| crystal | space group | system | functional | remark | result | expt. |
|---|---|---|---|---|---|---|
| Cd2SSe | P4/mmm | - | GGA-PBE | - | compression modulus 66 GPa | - |
| TiMoN2 | P3m1 | - | PET-MAD-S 1.6 (machine-learned potential) | - | G_VRH 31.21 GPa; E_VRH 89.37 GPa; elastic stiffness c11 287.9 GPa; elastic stiffness c12 134.5 GPa; elastic stiffness c13 179.6 GPa; elastic stiffness c33 507.6 GPa | - |
| ZnCl2 | - | sheet, +2% biaxial strain in its plane | revPBE+D3(BJ) | - | calculated VBM–CBM gap 4.55 eV | - |
| rutile tin dioxide | - | - | GGA-PBE | - | elastic stiffness c33 349.2 GPa; elastic stiffness c44 83.73 GPa; Poisson's ratio (Voigt–Reuss–Hill average) 0.280 | C33 449.6 GPa (single crystal), C44 103.1 GPa (single crystal, 300 K), Poisson's ratio 0.29 (298 K) |
| In2PSb | R-3m | +3% biaxial strain in the (0001) plane | GGA-PBEsol | - | electronic DOS in a window of about ±0.2 eV centered on the Fermi energy 0.518 states/eV per atom; mean Fermi velocity ⟨v_F⟩ 7.754 10⁵ m/s; energy relative to the unstrained structure 10.72 meV atom⁻¹; average in-plane stress (tensile positive) 2.455 GPa | - |
| Li2MnCu2O4 | Cmcm | - | PBE+U | - | V/N 10.8 Å³ per atom | - |
| A15 Ti3Hg | - | - | r²SCAN | - | density 8.240 g cm⁻³; ⟨d_NN⟩ 2.665 Å; a 5.177 Å; mean distance d_avg of the 12 nearest atoms from the Hg site 2.894 Å | a = 5.189 Å (A15, gamma phase, 540-760 C) |
| HfZrSiO6 | P3m1 | - | r2SCAN+rVV10 | doubtful: it includes the strain energy of another functional's geometry | enthalpy of formation -3.13 eV atom⁻¹ | - |
| Mn4PtNi5 | P4/mmm | - | GGA-PBE | - | density 9.400 g cm⁻³; ⟨d_NN⟩ 2.503 Å; a 2.969 Å; lattice constant c 14.19 Å; mean distance d_avg of the 12 nearest atoms from the Pt site 2.720 Å | - |
| Hf8C5 | R-3m | - | GGA-PBEsol | - | V/N 15.0 Å³ per atom | - |
| ZrNCl | R-3m | - | rev-vdW-DF2 | - | calculated minimum direct band gap 2.123 eV | smallest direct gap 3.4 eV (at an unstated temperature, by optical absorption) |
| TiGePTe2 | - | free-standing 2D crystal | PET-OMat-S (machine-learned potential) | without LO-TO splitting | ω_max(Γ) 275 cm^-1 | - |